Calculated properties

We ran PBE+D3(BJ) on WMoSe3Te (P3m1) (-2.4% uniaxial strain along [0001]) and found that its mean transverse strain is 0.194 %. We ran DFT-PBEsol on cubic CoAl3 (#221) (-3% uniaxial strain parallel to [111]) (remark: doubtful) and found that its mean Fermi velocity is 5.505 10⁵ m/s and its uniaxial stress, positive in tension is -6.335 GPa. When trigonal In2BSb3 (#164) ((11-20)-plane biaxial strain: -1%) is calculated with DFT-PBEsol, the volume is 23.0 Å³ per atom. We ran WC on a 2D sheet of vanadium dioxide and found that its computed band gap is 0.00 eV. We ran PET-OMAD-S (machine-learned potential) on trigonal ScInBN3 (#164) (remark: without LO-TO splitting) and found that its highest zone-center phonon is 722 cm⁻¹. When cubic Ca4Cr6O13 (#217) is calculated with PBE+U, the largest spin moment on one atom is 2.960 μB. When α-cristobalite-like carbon dioxide (#92) is calculated with revPBE, the volume is 7.9 Å³ per atom. As measured, CO2 (Pa-3) has a volume of 14.82 Å³/atom (150 K, diffraction). When orthorhombic BaHgFeAs2 (#22) is calculated with DFT-PBEsol (remark: doubtful), the density of states within about 0.4 eV of the Fermi level is 0.754 states/eV per atom. When antiperovskite La3AlC is calculated with DFT-PBEsol, the lattice constant a is 5.135 Å, the density is 5.590 g/cm³, the mean distance to the nearest neighbour is 2.780 Å, the shortest distance from C to its first shell of neighbours is 2.567 Å and the longest distance from C to its first shell of neighbours is 2.567 Å. We ran DFT-PBEsol on tetragonal NaLaMo2O8 (#82) (at 4 GPa) and found that its computed band gap is 3.46 eV. When rhombohedral magnesium germanium nitride (#166) is calculated with vdW-DF-C09, the hole mass (harmonic mean over directions) is 0.679 m_e, the shear modulus (Hill average) is 155.7 GPa, the Young's modulus (Hill average) is 364.5 GPa, the elastic constant C11 is 439.2 GPa and the elastic constant C12 is 98.58 GPa. We ran HSE06@PBE on a 2D sheet of W2Mo2S5Se3 (uniaxially strained in-plane by +3.6%, normal to a shortest lattice vector, remaining dimensions unchanged) and found that its computed band gap is 1.76 eV.